Formula  Space group  System  expt.  Method  Remark  Result
Ga5AlN3Sb3  Cm  (010) surface, 11.1 Å film  -  DFT (PBEsol)  -  theoretical minimum direct band gap 1.120 eV
B₄PAs₂Sb  #160  -  -  HSE06 hybrid DFT  -  theoretical minimum direct band gap 2.444 eV; direction-averaged hole mass mh (harmonic mean) 0.274 m₀
delta-GaSe  P63mc  sheet, 2 layers  GaSe (P63mc): band gap = 2.3 eV (film, 3 layers, 77 K, scanning tunnelling spectroscopy)  HSE06@PBE  -  theoretical minimum direct band gap 2.382 eV
(11-20)-oriented ordered BaAgAs₀.₅Sb₀.₅ surface  #187  7.0 Å film  -  HISS  -  theoretical minimum direct band gap 0.754 eV
(010)-oriented ZnCd₂S₂Te surface  #44  6.3 Å film  -  HSE12+SOC  -  theoretical minimum direct band gap 2.076 eV
BaMg2S3  Immm  (010) surface, 12.9 Å film  -  WC  -  theoretical minimum direct band gap 1.717 eV
(100)-oriented SnCdRb₂Te₄ surface  #121  4.4 Å film  -  r2SCAN meta-GGA  -  theoretical minimum direct band gap 1.928 eV
germanium telluride (GeTe)  #83  (110)-oriented surface, 13.8 Å film  -  HISS  -  theoretical minimum direct band gap 0.382 eV
(100)-oriented MgCaSi₂P₄ surface  #82  12.6 Å film  -  TASK  -  theoretical minimum direct band gap 1.417 eV
MgBa₂F₆  -  slab cut parallel to the (100) plane, about 8 Å thick (on the ordered crystal's own axes), with Br for the outermost F  -  HISS  -  theoretical minimum direct band gap 5.973 eV
SrSiV2O8  P-3  (10-10) surface, 4.6 Å film  -  BEEF-vdW  -  theoretical minimum direct band gap 2.081 eV
(11-20)-oriented IrRbTe₂ surface  #166  8.2 Å film  -  DFT (PBEsol)  -  theoretical minimum direct band gap 0.341 eV
(100)-oriented stannite CdCu₂SiTe₄ surface  -  9.1 Å film  -  HSE06 hybrid DFT  doubtful: the cells may differ in a second way, such as a distortion that only some of them made, so their differences needn't come from the stated change  theoretical minimum direct band gap 1.194 eV
WMoSe2Te2  Cm  -  -  DFT-LDA  -  theoretical minimum direct band gap 1.026 eV
WMoSTe3  P21/m  sheet, 2 layers  -  HSE06 hybrid DFT  -  theoretical minimum direct band gap 1.541 eV
MgCd2Zn3S6  P31m  (10-10) surface, 17.6 Å film  -  HSE06 hybrid DFT  -  theoretical minimum direct band gap 3.212 eV
ordered In₀.₇₅Ga₀.₂₅Te₀.₅Se₀.₅  #6  two-dimensional structure, 1 layer  -  HSE12  -  theoretical minimum direct band gap 2.207 eV
Fr5HF4  I4/m  (110) surface, 13.7 Å film  -  HSE06 hybrid DFT  -  theoretical minimum direct band gap 3.634 eV
IrCuS₂  #11  -  -  vdW-DF2  -  theoretical minimum direct band gap 1.136 eV
CaS₂C₂O₆F₆  #148  two-dimensional structure, 1 layer  -  HSE06+D3  doubtful: two programs disagree under rVV10  theoretical minimum direct band gap 8.589 eV
VTlCs₂Se₄  #121  -  -  r2SCAN-L  -  theoretical minimum direct band gap 1.738 eV
HfGeN₂O  #9  -  -  DFT-LDA  -  theoretical minimum direct band gap 3.409 eV
CdZn4O5  I-4  (100) surface, 11.0 Å film  -  WC  -  theoretical minimum direct band gap 0.807 eV
ordered In₀.₅Ga₀.₅N  -  slab cut parallel to the (100) plane, about 8 Å thick ({11-20} on the underlying hexagonal axes), with Sc for the outermost In  -  HSE06 hybrid DFT  -  theoretical minimum direct band gap 2.381 eV